Simulation summary

SiZrO4 [P-4m2] (at a pressure of 3 GPa) was studied in GW (G0W0@PBE), where its calculated minimum vertical band gap equals 3.613 eV.
α-silicon nitride (ε_biax = -1.5% in the (11-20) plane, all other strains zero) was studied in HSE06@PBE, where its calculated minimum vertical band gap equals 6.125 eV. Measurements on unstrained Si3N4 (P31c) find an optical gap of 5.6 eV (powder, diffuse reflectance edge).
MgSbF5 [P21/c] (biaxially strained by +0.8% in the (010) plane) was studied in HSE06@PBE, where its calculated minimum vertical band gap equals 5.596 eV.
A free-standing 2D crystal of InGaSe2 (in-plane strain: +3%, biaxial) was studied in HSE06@PBE, where its calculated minimum vertical band gap equals 2.037 eV.
α-Al2O3 [R-3c] (-2.4% biaxial strain in the (0001) plane) was studied in LAK, where its calculated minimum vertical band gap equals 7.577 eV. As measured, unstrained Al2O3 (hR10, R-3c) has a band gap of 8.7 eV (ceramic, >99% purity).
Within PBE0, ThOSe (thorium oxyselenide) [P4/nmm] (using the ThOTe cell parameters) is found to have a calculated minimum vertical band gap of 2.670 eV. As measured, unstrained ThOSe (P4/nmm) has a band gap of 1.65 eV (single crystal, single-crystal optical absorption).
Zr3Ni3Sb4 [I-43d] (at a pressure of 5 GPa) was studied in HSEsol, where its calculated minimum vertical band gap equals 0.967 eV.
YSi2TaO8 [I-4m2] (uniaxial ε_[100] = +2%, ε_⊥ = 0) was studied in HSE06@PBE, where its calculated minimum vertical band gap equals 5.417 eV.
In2PAs [Pmn21] was studied in HSE06, where its calculated minimum vertical band gap equals 0.641 eV.
CaCO3 (calcium carbonate) [Pnma] (ε_biax = +1.6% in the (001) plane, all other strains zero) was studied in r²SCAN+D3(BJ), where its calculated minimum vertical band gap equals 5.481 eV.
Within PBEsol+D3, MgHgZn2S4 [P3m1] is found to have a calculated minimum vertical band gap of 0.824 eV.
CaMgFeH6 [F-43m] was studied in r2SCAN, where its calculated minimum vertical band gap equals 2.176 eV.
Within HSE06@PBE, HgI2-type zinc chloride is found to have a calculated minimum vertical band gap of 5.242 eV.
Within r2SCAN, a free-standing 2D crystal of GeBr2 (germanium dibromide) is found to have a calculated minimum vertical band gap of 3.166 eV.
Within GW (G0W0@PBE), 2H-CuScO2 [P63/mmc] (-1% biaxial strain in the (0001) plane) is found to have a calculated minimum vertical band gap of 3.554 eV. Measurements on unstrained CuScO2 (3-layer polytype, R-3m) find an optical gap of 3.88 eV (powder, UV-vis absorption spectra).
zinc blende ZnO was studied in HSE06@PBE, where its calculated minimum vertical band gap equals 2.339 eV. In experiments on it, the band gap is 3.27 eV (zinc blende).
Within HSE06@PBE, rock salt potassium fluoride (+1.5% uniaxial strain parallel to [111]) is found to have a calculated minimum vertical band gap of 8.363 eV. In the lab, unstrained KF (NaCl structure, Fm-3m) shows a band gap of 10.72 eV.
Ba4PbTi5O15 [P4/mmm] (biaxially strained by +0.75% in the (001) plane) was studied in PBEsol, where its calculated minimum vertical band gap equals 1.890 eV.
Within vdW-DF-C09, W2SSe3 [P3m1] (-0.5% uniaxial strain along [1-100]) is found to have a calculated minimum vertical band gap of 1.380 eV.
Within PBE, HfSi4C5 [P3m1] is found to have a calculated minimum vertical band gap of 1.085 eV.
Within HSE06@PBE, Cd2SeTe [P-4m2] (biaxially strained by +2% in the (001) plane) is found to have a calculated minimum vertical band gap of 1.182 eV.
Within PBE, Ta3VSe10 [Amm2] is found to have a calculated minimum vertical band gap of 0.316 eV.
Within HSE06@PBE, MgBe2As2 [P-3m1] is found to have a calculated minimum vertical band gap of 3.262 eV.
marcasite-type ruthenium diantimonide (biaxially strained by -2% in the (001) plane) was studied in r2SCAN (remark: doubtful: the gap is so narrow that the bands may be crossed or inverted), where its calculated minimum vertical band gap equals 0.515 eV. In experiments on unstrained RuSb2 (orthorhombic marcasite-type, Pnnm), the smallest direct gap is 0.79 eV (single crystal, along c, infrared reflectivity).